{"compound": "hP12-tungsten diboride", "space_group": "P63/mmc", "method": "revTPSS", "mean atomic volume [Å^3/atom]": 9, "expt.": "volume 8.91 Å³/atom (diffraction)"}
{"compound": "Cs5P5Se12", "space_group": "P-4", "method": "revPBE", "mean atomic volume [Å^3/atom]": 40, "expt.": "volume 33.46 Å³/atom (292 K, diffraction)"}
{"compound": "Bi4Si3O12 (bismuth orthosilicate)", "space_group": "I-43d", "method": "MS2", "mean atomic volume [Å^3/atom]": 14, "expt.": "volume 14.38 Å³/atom (diffraction)"}
{"compound": "CuSO4·5H2O", "space_group": "P-1", "method": "MS2", "mean atomic volume [Å^3/atom]": 9, "expt.": "volume 8.54 Å³/atom (100 K, diffraction)"}
{"compound": "TiAu2", "space_group": "I4/mmm", "method": "PBEsol", "mean atomic volume [Å^3/atom]": 16, "expt.": "volume 16.74 Å³/atom (diffraction)"}
{"compound": "InSb2S4Cl", "space_group": "C2/m", "method": "PBE", "mean atomic volume [Å^3/atom]": 26, "expt.": "volume 24.32 Å³/atom (293 K, diffraction)"}
{"compound": "gamma-indium monoselenide", "space_group": "R3m", "method": "PET-OMATPES (a learned potential that was trained on r2SCAN), at its own relaxed structure and not DFT's", "mean atomic volume [Å^3/atom]": 31}
{"compound": "CsTa3O6(SeO3)2", "space_group": "P-3m1", "method": "r2SCAN", "mean atomic volume [Å^3/atom]": 16, "expt.": "volume 15.47 Å³/atom (293 K, diffraction)"}
{"compound": "Ni3Ti-type Pd3Hf", "method": "r2SCAN0", "mean atomic volume [Å^3/atom]": 16, "expt.": "volume 15.57 Å³/atom (diffraction)"}
{"compound": "Fe2Ca3Si3O12", "space_group": "Ia-3d", "method": "PBE+U", "mean atomic volume [Å^3/atom]": 11, "expt.": "volume 10.98 Å³/atom (350 K, diffraction)"}
{"compound": "VCo3", "space_group": "P63/mmc", "method": "revPBE+D3", "mean atomic volume [Å^3/atom]": 10, "expt.": "VCo3 (P6/mmm): volume 11.21 Å³/atom (diffraction)"}
{"compound": "Be (beryllium)", "space_group": "P63/mmc", "method": "revTPSS", "mean atomic volume [Å^3/atom]": 8, "expt.": "volume 8.11 Å³/atom (diffraction)"}
{"compound": "high-temperature Ru2Ge3", "method": "BLYP", "mean atomic volume [Å^3/atom]": 17, "expt.": "volume 14.76 Å³/atom (diffraction)"}
{"compound": "monoclinic lithium zirconate", "space_group": "C2/c", "method": "HSE06+D3", "mean atomic volume [Å^3/atom]": 10}
{"compound": "tetragonal AuCsBr3 perovskite", "space_group": "I4/mmm", "method": "rev-vdW-DF2", "mean atomic volume [Å^3/atom]": 34}
{"compound": "chromium germanium carbide MAX phase", "method": "SCAN", "mean atomic volume [Å^3/atom]": 12}
{"compound": "Bi12SiO20 (bismuth silicon oxide)", "space_group": "I23", "method": "PBE", "mean atomic volume [Å^3/atom]": 16, "expt.": "volume 15.63 Å³/atom (diffraction)"}
{"compound": "columbite-type magnesium niobate", "method": "r2SCAN", "mean atomic volume [Å^3/atom]": 11, "expt.": "volume 11.31 Å³/atom (diffraction)"}
{"compound": "Heusler MnCo2Si", "space_group": "Fm-3m", "method": "LDA", "mean atomic volume [Å^3/atom]": 10, "expt.": "volume 11.09 Å³/atom (diffraction)"}
{"compound": "MnPSe3", "space_group": "R-3", "method": "revTPSS", "remark": "it relaxed far from the starting structure", "mean atomic volume [Å^3/atom]": 30}
{"compound": "marcasite-type ruthenium diphosphide", "method": "OFR2", "mean atomic volume [Å^3/atom]": 14, "expt.": "volume 14.42 Å³/atom (diffraction)"}
{"compound": "SbF3 (antimony trifluoride)", "space_group": "Ama2", "method": "revPBE", "mean atomic volume [Å^3/atom]": 23, "expt.": "volume 16.76 Å³/atom (diffraction)"}
{"compound": "orthorhombic gadolinium manganite", "method": "HSE06", "mean atomic volume [Å^3/atom]": 12, "expt.": "volume 11.59 Å³/atom (diffraction)"}
{"compound": "CsCl-type iron monoaluminide", "method": "revPBE", "mean atomic volume [Å^3/atom]": 12, "expt.": "volume 12.32 Å³/atom (diffraction)"}
{"compound": "σ-AlTa2", "method": "MACE-MPA-0 (a learned potential that was trained on PBE), at its own relaxed structure and not DFT's", "mean atomic volume [Å^3/atom]": 17}
{"compound": "L21 AlTaNi2", "method": "RPBE", "mean atomic volume [Å^3/atom]": 14}
{"compound": "orthorhombic Zn2BaAs2", "method": "MS2", "mean atomic volume [Å^3/atom]": 23, "expt.": "volume 23.19 Å³/atom (diffraction)"}
{"compound": "KF", "space_group": "Fm-3m", "method": "vdW-DF-cx", "mean atomic volume [Å^3/atom]": 19, "expt.": "volume 19.11 Å³/atom (diffraction)"}
{"compound": "In5CoCe", "space_group": "P4/mmm", "method": "BLYP", "mean atomic volume [Å^3/atom]": 25, "expt.": "volume 22.80 Å³/atom (diffraction)"}
{"compound": "YbAl2 (ytterbium dialuminide)", "space_group": "Fd-3m", "method": "B3LYP", "mean atomic volume [Å^3/atom]": 22}
{"compound": "stannite copper cadmium tin selenide", "method": "optB88-vdW", "mean atomic volume [Å^3/atom]": 25, "expt.": "volume 24.26 Å³/atom (diffraction)"}
{"compound": "TlPbI3 (thallium lead iodide)", "space_group": "Cmcm", "method": "PBEsol", "mean atomic volume [Å^3/atom]": 40, "expt.": "volume 40.81 Å³/atom (diffraction)"}